First-principles data

Stillinger-Weber (force field) gives Hg2SeTe (P-4m2) (strained +1.8% in shear between [110] and [001]) (remark: without LO-TO splitting) a top zone-centre optical mode of 205 1/cm.
SevenNet-l3i5+D3(BJ) (machine-learned potential) predicts that Sr2ZrTiO6 (Amm2) (remark: without LO-TO splitting) has a top zone-centre optical mode of 759 1/cm.
PBEsol gives NbW2Mo (P4mm) (remark: without LO-TO splitting) a top zone-centre optical mode of 262 1/cm.
PET-OMAD-S (machine-learned potential) gives rocksalt silver chloride (Fm-3m) (remark: without LO-TO splitting) a top zone-centre optical mode of 117 1/cm. As measured, it has a highest zone-centre phonon of 105 cm⁻¹ (290 K, far-infrared reflection).
PET-OMat-S (machine-learned potential) gives B2 BeCo (remark: without LO-TO splitting) a top zone-centre optical mode of 522 1/cm.
PBEsol predicts that InOF (indium oxyfluoride) (Fddd) (strained +6.75% in shear between [100] and [010]) (remark: without LO-TO splitting) has a top zone-centre optical mode of 616 1/cm.
PBE predicts that GaAlB2N4 (Pm) (remark: without LO-TO splitting) has a top zone-centre optical mode of 1023 1/cm.
PET-OMat-S (machine-learned potential) gives CuAu-I ordered InGaAs2 (P-4m2) (remark: without LO-TO splitting) a top zone-centre optical mode of 229 1/cm.
PBEsol predicts that HfGeSiO6 (P2) (remark: without LO-TO splitting) has a top zone-centre optical mode of 1076 1/cm.
PBEsol gives a two-dimensional crystal of HfSeO (remark: without LO-TO splitting) a top zone-centre optical mode of 454 1/cm.
r²SCAN predicts that Cs2CuInI6 (Fm-3m) (at 1 GPa) (remark: without LO-TO splitting) has a top zone-centre optical mode of 133 1/cm.
MACE-MPA-0+D3(BJ) (machine-learned potential) predicts that AgLiCl2 (R-3m) (+1% strain applied along the [0001] axis) (remark: without LO-TO splitting) has a top zone-centre optical mode of 291 1/cm.
MS2 gives cubic magnesium germanide (remark: without LO-TO splitting) a top zone-centre optical mode of 255 1/cm.
PET-MAD-S 1.6+D3(BJ) (machine-learned potential) gives PbSnP2 (R3m) (biaxially strained by +3% in the (0001) plane) (remark: without LO-TO splitting) a top zone-centre optical mode of 365 1/cm.
PET-OMat-S (machine-learned potential) gives a sheet of CdF2 (+3.2% uniaxial strain along a shortest lattice vector, other dimensions held) (remark: without LO-TO splitting) a top zone-centre optical mode of 287 1/cm.
PBE+D3(BJ) gives zinc-blende GaAs (F-43m) (remark: without LO-TO splitting) a top zone-centre optical mode of 269 1/cm. In experiments on GaAs (F-43m), the highest zone-centre phonon is 267.5 cm⁻¹ (zone-centre TO phonon).
PBEsol predicts that MgCdTe2 (P3m1) (+1.5% biaxial strain parallel to (0001), zero out-of-plane strain) (remark: without LO-TO splitting) has a top zone-centre optical mode of 235 1/cm.
PET-OMat-S (machine-learned potential) gives Y2Ni2BiSb (R3m) (remark: without LO-TO splitting) a top zone-centre optical mode of 191 1/cm.
PET-OMat-S (machine-learned potential) predicts that TiO2 (titanium dioxide) (Fm-3m) (at the lattice parameters of ZrO2) (remark: without LO-TO splitting) has a top zone-centre optical mode of 418 1/cm. As measured, unstrained TiO2 (rutile, P42/mnm) has a highest zone-centre phonon of 826 cm⁻¹ (Raman).
EAM (force field) predicts that Co2PtNi9 (P4/mmm) (remark: without LO-TO splitting) has a top zone-centre optical mode of 312 1/cm.
rigid-ion Morse (force field) gives GeSi2O6 (C2) (remark: without LO-TO splitting) a top zone-centre optical mode of 1049 1/cm.
PBEsol gives Li2TaNbO6 (P4/m) (remark: without LO-TO splitting) a top zone-centre optical mode of 877 1/cm.
PBE gives CsI (cesium iodide) (Fm-3m) (+3% biaxial strain parallel to (001), zero out-of-plane strain) (remark: without LO-TO splitting) a top zone-centre optical mode of 55 1/cm. Experiment gives unstrained CsI (Pm-3m) a highest zone-centre phonon of 63.7 cm⁻¹ (give or take 1.7).
SevenNet-l3i5 (machine-learned potential) predicts that YInAl2N4 (P2/m) (remark: without LO-TO splitting) has a top zone-centre optical mode of 672 1/cm.